Ce2NAs (P3m1) by PBEsol => largest on-site spin moment 0.791 μB
NiCl2, isolated sheet, +2.4% biaxial strain in its plane by HSE06 => largest on-site spin moment 1.599 μB
Ti3VO8 (Cm, No. 8) by LDA => largest on-site spin moment 0.971 μB
Bi2FeAlO6 (R3), +6.75% shear strain between [1-100] and [0001] by SCAN => largest on-site spin moment 4.100 μB
Sr2CoF6 (Cmce, No. 64) by r2SCAN => largest on-site spin moment 2.730 μB
cubic CaFeO3 by PBEsol (remark: doubtful: the k-mesh, or the interpolation on it, may be too coarse) => largest on-site spin moment 2.746 μB; vs observed: CaFeO3 (Pnma): ordered moment 3.5 μB (for Fe, the larger of two Fe moments, in a spiral model, at 15 K, by neutron diffraction, on a powder)
CaCoP (I41md) by PBE => largest on-site spin moment 0.410 μB
YCrO3 (Pnma, No. 62) by mBJ (remark: not the ground state) => largest on-site spin moment 2.731 μB; vs observed: ordered moment 2.45 μB (for Cr, at 12 K, by neutron diffraction, on a powder)
Ruddlesden–Popper Sr2FeO3F by r2SCAN => largest on-site spin moment 3.910 μB
Ca2Cu3O4Cl2 (I4/mmm, No. 139) by HSE06 => largest on-site spin moment 0.752 μB
KAg2CoO3 (Pnma, No. 62) by r2SCAN => largest on-site spin moment 2.800 μB
Mg16GdGa12 (I-43m, No. 217) by PBE+U => largest on-site spin moment 6.960 μB
ZnNiCd2F8 (Immm, No. 71) by PBEsol => largest on-site spin moment 1.673 μB
Ag2MnTlF7 (Imma) by r2SCAN => largest on-site spin moment 4.480 μB
HgMnSe2 (R3m, No. 160) by PBE => largest on-site spin moment 4.217 μB
MnNiZn2Te4 (Pmm2, No. 25) by PBE (remark: doubtful) => largest on-site spin moment 4.024 μB